DFT results

Calculations on Gd3Ga5O12 (P-3m1) with r²SCAN yield a mean atomic volume of 12 Å3/atom. When Gd3Ga5O12 (Ia-3d) is measured, the volume is 11.87 Å³/atom (diffraction). Calculations on the (0001) Al2W3N6 surface (P63/mcm) with r²SCAN yield a work function φ of 3.4 eV. Calculations on NaMn3V4O12 (Im-3) with r2SCAN+U yield a net magnetic moment μ of 0.9 μ_B/atom. Calculations on βII-Li3VO4 with DD-r2SCANH yield an Eg^dir − Eg (DD-r2SCANH) of 0.07 eV. Calculations on the (2 1 0) PbPtSe surface (P213) with r²SCAN yield a specific surface energy of 0.6 J m⁻². Calculations on SrOs2O6 (R32) with r²SCAN yield a bulk modulus B0 of 190 GPa. Calculations on ZnFeAl2Te6 (P1) with r2SCAN+rVV10 yield a theoretical density of 5.16 g/cc, a formation energy with respect to competing phases of 101 meV atom⁻¹ and a cohesive energy Ec of 3.23 eV/atom. Calculations on V3PdSb3 (P3112) with r2SCAN+rVV10 yield a mean atomic volume of 19 Å3/atom. Calculations on AgRuS3 (Pca21) with r2SCAN+rVV10 yield an E_form of -0.4 eV/atom. Calculations on the (0001) Sc3Ru4Zn5 surface (P-3m1) with r²SCAN yield a work function φ of 3.4 eV. Calculations on Ag5BiSeS3 (P21) with r2SCAN+rVV10 yield a net magnetic moment μ of 0.0 μ_B/atom. Calculations on LaAl2 (I41/amd) with r²SCAN yield an E_form of -0.5 eV/atom. Experiment gives LaAl2 (Fd-3m) a formation enthalpy of -36.1 kcal/mol (298 K). Calculations on ClF·HF (P21) with HSE06+D3 (remark: relaxed again to a c axis 7% longer than its try's) yield a ν of the strongest IR band at the HSE06 level of 2960 cm⁻¹ and a highest zone-centre vibrational wavenumber from HSE06, excluding the LO shift of 3409 cm⁻¹. With r²SCAN, we obtain for In2Ge (P-4m2) a theoretical density of 6.58 g/cc, a cohesive energy Ec of 2.87 eV/atom and a density of states at the Fermi level of 0.34 per eV per atom. Calculations on Gd2CuO4 (I4/mmm) with a test of r2SCAN+U's magnetic order (no splitting calculated) (remark: not an altermagnet) yield an average altermagnetic splitting ⟨ΔE⟩ from HSE06 of 0.000 eV. With the learned potential PET-MAD, at its own relaxed structure and not DFT's, we obtain for GaTaO2 (Pmma) a V0 (MLIP-relaxed structure) of 14.78 Å3/atom, a formation energy ΔEf with structures relaxed and evaluated by a machine-learned interatomic potential of -2.149 eV/atom and a ML-potential decomposition energy (negative if stable, all structures relaxed with the same potential) of 63 meV atom⁻¹. With r2SCAN+rVV10, we obtain for Al5BiP4 (P21) a mean atomic volume of 22 Å3/atom. With r²SCAN, we obtain for Li4ZnBeO4 (I-42m) a bulk modulus B0 of 123 GPa. Calculations on V3O5 (P-1) with r2SCAN+U yield a bulk modulus B0 of 211 GPa. When V3O5 (P2/c) is measured, the bulk modulus is 269 GPa (single crystal, isothermal, linear PV fit, diamond anvil cell XRD). With PBEsol+DMFT at 600 K with a fixed double counting, paramagnetic, we obtain for MnCoAl2 (I4/mmm) (double counting: fixed, bands: pbesol, kelvin: 600) a paramagnetic DMFT band gap of 0.0 eV, a largest long-time local moment (z component, paramagnetic DMFT) of 2.36 Bohr magnetons and a largest instantaneous local magnetic moment along one axis from DMFT of 2.77 Bohr magnetons. Calculations on Bi2CoSnO6 (P21) with r2SCAN+U+rVV10 yield an E_form of -1.5 eV/atom. With r²SCAN, we obtain for Co7Ge2 (C2/m) a net magnetic moment μ of 1.3 μ_B/atom. With PBEsol, we obtain for YCo3Al2 (P6/mmm) (remark: the magnetic order is undecided) a largest site-resolved magnetic moment of 0.56 Bohr magnetons, a saturation magnetic polarisation Js of 0.00 T, a magnitude of the spin polarisation of the Fermi-level density of states of 0.00 % and an energy of the lowest non-ferromagnetic order relative to the ferromagnetic state of -1 meV per magnetic atom. With r²SCAN, we obtain for CsSc3In3(NO2)F20 (P-1) a net magnetic moment μ of 0.0 μ_B/atom.